Computed values

Q: What does HSE give for the BaTe₂(210) surface (Pnma, no. 62) (top layer Ba, then 2 Te, from the bulk band edges)?
A: The EA is 3.43 eV.

Q: What does HSE give for the (110) surface of MgGeAs2 (I-42d) (ending in As over MgGe, from the bulk band edges)?
A: The EA is 3.87 eV.

Task: estimate the HSE result for the rock-salt PbTe(111) surface (top layer half a plane of Pb, then Te, from the bulk band edges).
Answer: EA 3.17 eV
In experiments on PbTe (Fm-3m), the electron affinity is 4.6 eV (photoemission).

Task: estimate the r²SCAN result for the AgScSe₂(101̄2) surface (P3̄m1, no. 164) (top layer Se, then AgSc, from the bulk band edges).
Answer: EA 4.48 eV

Task: estimate the r²SCAN result for the RbGd₂CuS₄(100) surface (Cmcm, no. 63) (top layer RbGd₂CuS₄, then RbGd₂CuS₄, from the bulk band edges).
Answer: EA 3.11 eV

Q: What does HSE give for the Cu₄Ga₃AlSe₈(001) surface (P1, no. 1) (top layer Cu, then Se, Cu, Se, Ga, Se, Ga, Se, Cu, Se, Cu, Se and Al, from the bulk band edges)?
A: The EA is 4.04 eV.

Task: estimate the r²SCAN result for the Sr₂GeO₄(001) surface (P2₁/c, no. 14) (top layer SrO, then O, from the bulk band edges).
Answer: EA 0.18 eV

Task: estimate the HSE result for the (11-2) surface of Ba6TeSe2S3 (C2/m) (ending in Ba over Ba4TeSe2S3, from the bulk band edges).
Answer: EA 2.11 eV